Simulation summary

When zinc-blende gallium phosphide is calculated with LDA, the volume is 19.7 Å³/atom. As measured, GaP (F-43m) has a volume of 20.24 Å³/atom (diffraction).

We ran r²SCAN on TiMo4Cr3N8 (space group P3m1) and found that its volume is 9.3 Å³/atom.

We ran PBE on monoclinic W2HfSi6 (space group #12) and found that its volume is 14.6 Å³/atom.

We ran PET-MAD-S 1.6+D3(BJ) (machine-learned potential) on CsPbI3 (space group P4/mbm) (+1% biaxial strain in the (001) plane) and found that its volume is 48.8 Å³/atom. Experiment gives unstrained CsPbI3 (Pnma) a volume of 44.39 Å³/atom (293 K, diffraction).

We ran PBEsol+U on HfTiZr2O8 (space group I-42m) and found that its volume is 10.9 Å³/atom.

We ran PBEsol on rhombohedral Cu2PF (space group #166) (at 6 GPa) and found that its volume is 11.5 Å³/atom.

We ran PBEsol on monoclinic tungsten trioxide (space group #14) and found that its volume is 13.7 Å³/atom. Measurements on it find a volume of 13.22 Å³/atom (diffraction).

We ran PBE on cubic Sr2NbGaO6 (space group #225) and found that its volume is 12.7 Å³/atom.

When Mg7Nb4V2 (space group R-3m) is calculated with PBE, the volume is 18.5 Å³/atom.

When tetragonal calcium titanate (+0.75% uniaxial strain along [100]) is calculated with PET-MAD-S 1.6 (machine-learned potential), the volume is 11.2 Å³/atom. In the lab, unstrained CaTiO3 (I4/mcm) shows a volume of 11.76 Å³/atom (298 K, diffraction).

We ran PBE on orthorhombic Tb5Ni2In4 (space group #55) and found that its volume is 23.7 Å³/atom.

We ran PBEsol on monoclinic TaAs2 (tantalum diarsenide) (space group #12) (+1.6% biaxial strain in the (010) plane) and found that its volume is 18.1 Å³/atom.

We ran PBE on cubic LuPd3 (space group #221) and found that its volume is 17.1 Å³/atom. As measured, it has a volume of 16.35 Å³/atom (diffraction).

When hexagonal-diamond Ge (space group P63/mmc) (at 1.5 GPa) is calculated with GFN1-xTB (tight binding), the volume is 23.9 Å³/atom. Experiment gives Ge (Fd-3m) at ambient pressure a volume of 22.63 Å³/atom (298 K, diffraction).

We ran SevenNet-l3i5 (machine-learned potential) on tetragonal LiBeAs (space group #129) and found that its volume is 14.5 Å³/atom. As measured, LiBeAs (P4/nmm) has a volume of 14.57 Å³/atom (diffraction).

When tetragonal Hf3SnO8 (space group #115) is calculated with PBE, the volume is 11.4 Å³/atom.

We ran PBE+U on rhombohedral Ag5NiF8 (space group #166) and found that its volume is 16.5 Å³/atom.

We ran PET-OMat-S (machine-learned potential) on monoclinic CoNi2Ag3 (space group #8) and found that its volume is 14.5 Å³/atom.

When hcp aluminum is calculated with EAM (force field), the volume is 16.8 Å³/atom. As measured, Al (Fm-3m) has a volume of 16.41 Å³/atom (diffraction).

We ran PBEsol on pyrochlore lanthanum stannate and found that its volume is 13.9 Å³/atom.

We ran r²SCAN on TaNbO5 (space group Pmc21) (+1.5% biaxial strain in the (010) plane) and found that its volume is 17.7 Å³/atom.

We ran CHGNet 0.3.0 (machine-learned potential) on white tin (tin) (+1.5% biaxial strain in the (001) plane) and found that its volume is 30.5 Å³/atom. As measured, unstrained Sn (I41/amd) has a volume of 27.05 Å³/atom (diffraction).

When ZnSnO3 (space group R3c) (+1.5% uniaxial strain along [0001]) is calculated with PET-OMAD-S (machine-learned potential), the volume is 11.4 Å³/atom.

When gamma-copper(I) iodide (space group #216) is calculated with PET-MAD-S 1.6 (machine-learned potential), the volume is 27.1 Å³/atom. As measured, it has a volume of 29.08 Å³/atom (diffraction).

We ran MACE-MPA-0 (machine-learned potential) on cubic FePtNi6 (space group #225) (-1.5% uniaxial strain along [111]) and found that its volume is 11.7 Å³/atom.

When hexagonal nickel nitride is calculated with SevenNet-0 (machine-learned potential), the volume is 9.9 Å³/atom.

When monoclinic CoNiGeSi (space group #6) (-1.6% uniaxial strain along [100]) is calculated with RPBE, the volume is 13.1 Å³/atom.

When tetragonal LiLaSn2O6 (space group #121) is calculated with PBEsol, the volume is 12.6 Å³/atom.

We ran PET-OMAD-S (machine-learned potential) on orthorhombic WCrSi4 (space group #65) and found that its volume is 12.6 Å³/atom.

We ran LDA on trigonal selenium (space group #154) (at 1 GPa) and found that its volume is 22.5 Å³/atom. Measurements on Se (P3221) at ambient pressure find a volume of 27.10 Å³/atom (diffraction).

We ran r²SCAN on delta-TiH2 (space group Fm-3m) and found that its volume is 7.1 Å³/atom. In the lab, TiH2 (Fm-3m) shows a volume of 7.42 Å³/atom (diffraction).

When orthorhombic Fe14CoNi (space group #65) is calculated with EAM (force field), the volume is 11.7 Å³/atom.